Computed values

GeSi₁₀C (P3m1, #156), +1.5% biaxial strain in the (11-20) plane by r2SCAN meta-GGA -> volume per atom 19.1 Å³ per atom
sodium copper sulfide NaCuS (P6̄m2, #187) by PET-OMat-S (machine-learned potential) -> volume per atom 18.4 Å³ per atom
Mg2AlSn (I4/mmm) by HISS+SOC -> volume per atom 21.0 Å³ per atom
In5AlSb4As2 (P3m1) by HSE06 hybrid DFT -> volume per atom 31.8 Å³ per atom
trihafnium tetranitride (Hf₃N₄) (Pnma, #62) by DFT (PBEsol) -> volume per atom 11.9 Å³ per atom; vs measured: Hf3N4 (I-43d): volume = 10.75 Å³/atom (diffraction)
yttrium aluminum carbide Y₆Al₂C (Fm3̄m, #225) by r2SCAN meta-GGA -> volume per atom 25.4 Å³ per atom
Zr4GaSnN2 (P-6m2) by r2SCAN meta-GGA -> volume per atom 16.7 Å³ per atom
Bi₄Te₄SeS (P2/m, #10) by MACE-MPA-0+D3(BJ) (machine-learned potential) -> volume per atom 31.5 Å³ per atom
Sc2PtPd (P4/mmm) by HSE06 hybrid DFT -> volume per atom 17.9 Å³ per atom
intermetallic BaSr₂Bi₂ (P3̄m1, #164) by revPBE0 -> volume per atom 45.7 Å³ per atom
NiV2O6 (C2/m) by DFT (PBEsol) -> volume per atom 12.3 Å³ per atom; vs measured: NiV2O6 (P-1): volume = 10.88 Å³/atom (diffraction)
intermetallic TiVAl₂ (P4/mmm, #123) by DFT-LDA -> volume per atom 14.3 Å³ per atom
thallium indium ruthenium hydride TlInRuH₆ (P312, #149) by HSE06 hybrid DFT -> volume per atom 12.8 Å³ per atom
In₃Ga₃P₄As₂ (P3m1, #156) by DFT (PBEsol) -> volume per atom 23.6 Å³ per atom
aluminium nitride (AlN) (Fm3̄m, #225), at 15 GPa by DFT (PBEsol) -> volume per atom 7.9 Å³ per atom; vs measured: AlN (P63mc) at ambient pressure: volume = 10.43 Å³/atom (diffraction)
In₂Al₂PAs₃ (Pmm2, #25) by PBEsol+D3(BJ)+SOC -> volume per atom 23.9 Å³ per atom
CsK3H4 (I4/mmm) by r2SCAN meta-GGA -> volume per atom 25.5 Å³ per atom
fct CoPt, +2.4% uniaxial strain along [110] by MEAM (force field) -> volume per atom 13.6 Å³ per atom; vs measured: unstrained CoPt (P4/mmm): volume = 13.34 Å³/atom (diffraction)
intermetallic V₃Cu (Cmmm, #65), at 10 GPa by HSE06 hybrid DFT -> volume per atom 12.1 Å³ per atom
Al2GaSb3 (R3) by TPSS -> volume per atom 29.7 Å³ per atom
scandium yttrium gallium nitride Sc₃Y₂GaN₆ (P6̄m2, #187) by PET-MAD-S 1.6+D3(BJ) (machine-learned potential) -> volume per atom 14.2 Å³ per atom
CdZn₂STe₂ (I4̄m2, #119), +1.5% uniaxial strain along [001] by HSE06 hybrid DFT -> volume per atom 27.7 Å³ per atom
BaPtZn (P63/mmc) by HSE12 -> volume per atom 26.5 Å³ per atom
zinc-blende GaSb (F-43m), +2% biaxial strain in the (001) plane by M06-SX -> volume per atom 29.1 Å³ per atom
NaLi₂PBr₆ (R3̄, #148) by PET-OMat-S (machine-learned potential) -> volume per atom 27.3 Å³ per atom
barium palladium oxide BaPdO₃ (P6₃mc, #186), -2.4% uniaxial strain along [11-20] by r2SCAN meta-GGA -> volume per atom 14.9 Å³ per atom
platinum aluminum oxide PtAlO₂ (R3̄m, #166) by rVV10 -> volume per atom 10.9 Å³ per atom
barium indium oxide BaIn₂O₄ (P2₁/m, #11) by HSE06 hybrid DFT -> volume per atom 15.7 Å³ per atom; vs measured: BaIn2O4 (P21/c): volume = 14.68 Å³/atom (diffraction)
lithium osmium chloride LiOsCl₆ (P1̄, #2) by PET-OMat-S (machine-learned potential) -> volume per atom 24.3 Å³ per atom
magnesium cadmium selenide MgCdSe₂ (I4̄2d, #122) by MACE-MPA-0 (machine-learned potential) -> volume per atom 28.6 Å³ per atom
lithium hexafluorotantalate (LiTaF₆) (Fm3̄m, #225) by r²SCAN+SOC -> volume per atom 15.0 Å³ per atom
KRb₂TeF (P4/mmm, #123) by PBEsol+D3(BJ) -> volume per atom 29.4 Å³ per atom